hexagonal bismuth tellurochloride (BiTeCl) in P6$_3$mc, 2D form, 2 layers thick | HSE06@PBE (remark: doubtful) | ionization potential: 5.46 eV
Tl3SeF in P21/m, (010) surface, 4.2 Å film | DFT (r2SCAN) | ionization potential: 4.36 eV
MgPtO3 in R3c, (11-20) surface, 7.7 Å film | BEEF-vdW | ionization potential: 6.37 eV
monoclinic InGa$_2$TeSe$_2$ in Cm, 2D form, 2 layers thick | DFT (LDA) (remark: doubtful) | ionization potential: 5.20 eV
tetragonal gallium phosphide (GaP) in P4$_2$/mnm, (001) slab, 7.7 Å slab | PBEsol+D3 | ionization potential: 5.51 eV; vs experiment: GaP (F-43m): ionisation energy 6 eV (approximate)
orthorhombic YWN$_3$ in Ama2, (010) slab, 21.7 Å slab | vdW-DF-C09 | ionization potential: 4.67 eV
rhombohedral cadmium sulfide (CdS) in R3m, (11$\bar{2}$0) slab, 4.1 Å slab | DFT (r2SCAN) | ionization potential: 6.36 eV; vs experiment: CdS (P63mc): ionisation energy 7.26 eV (photoemission)
tetragonal Na$_2$LiPSe$_4$ in I$\bar{4}$, (100) slab, 7.1 Å slab | PBEsol+D3(BJ) | ionization potential: 5.72 eV
cubic lithium iodide (LiI) in Fm$\bar{3}$m, (110) slab, 4.2 Å slab | DFT (r2SCAN) | ionization potential: 6.35 eV; vs experiment: LiI (Fm-3m): ionisation energy 7.3 eV (photoemission threshold)
SrAu2SiSe4 in I222, (010) surface, 19.3 Å film | WC | ionization potential: 5.38 eV
orthorhombic IrPTe in Pbca, (001) slab, 6.1 Å slab | hybrid DFT (HSE06) | ionization potential: 5.55 eV
orthorhombic Ba$_2$HgSbBi in Cmc2$_1$, (100) slab, 7.4 Å slab | SG4 | ionization potential: 3.50 eV
Pb4SSe3 in P21/m, (100) surface, 8.6 Å film | r2SCAN+rVV10 | ionization potential: 4.77 eV
monoclinic SiSn in C2, (100) slab, 8.5 Å thick hydrogen-passivated film | optB88-vdW | ionization potential: 5.07 eV
ZrTi2Sn2S10 in C2/m, sheet, 1 layer | HSE06+D3(BJ) | ionization potential: 7.04 eV
Cs2RuO2Cl4 in I4/mmm, (100) surface, 10.9 Å film | HISS+SOC | ionization potential: 8.20 eV
monoclinic RbTlCdSe$_2$ in C2/m, (010) slab, 4.4 Å slab | HISS | ionization potential: 4.51 eV
monoclinic Hg$_3$ZrSe$_2$Br$_6$ in P2$_1$/c, (001) slab, 20.3 Å slab | DFT-PBEsol | ionization potential: 5.88 eV
monoclinic InRhF$_6$ in C2/m, 2D form, 3 layers thick | rVV10 | ionization potential: 7.52 eV
monoclinic Hg$_2$Zn$_2$STe$_3$ in Cm, (010) slab, 6.5 Å slab | DFT-PBEsol | ionization potential: 5.41 eV
monoclinic Zn$_2$SeTe in Cm, (010) slab, 8.3 Å slab | DFT-PBEsol | ionization potential: 5.42 eV
RbHS in R3m, (11-20) surface, 12.9 Å film | HSE12s | ionization potential: 5.34 eV
MnSnS4 in P2/m, sheet, 1 layer | hybrid DFT (HSE06) | ionization potential: 6.84 eV
AsP in R-3m, sheet, 1 layer | BEEF-vdW (remark: doubtful) | ionization potential: 5.87 eV